DFT results

Measurements on In1 S1 (Pnnm) find a band gap of 1.9 eV (single crystal, 300 K, optical measurements). Within LDA, In1 S1 (C2/m) is found to have a calculated band gap of 0.57 eV.
Within revPBE, the (001) surface of Fe4 Ni1 (I4/mmm) (14.2 Å thick) is found to have a calculated band gap of 0.00 eV.
Bi1 Sb1 Sn1 Te4 (R3m) was studied in PBE, where its calculated band gap equals 0.23 eV.
Within PBE, the (11-20) surface of As1 Cd1 Hg1 I1 (R3m) (6.9 Å thick) is found to have a calculated band gap of 1.49 eV.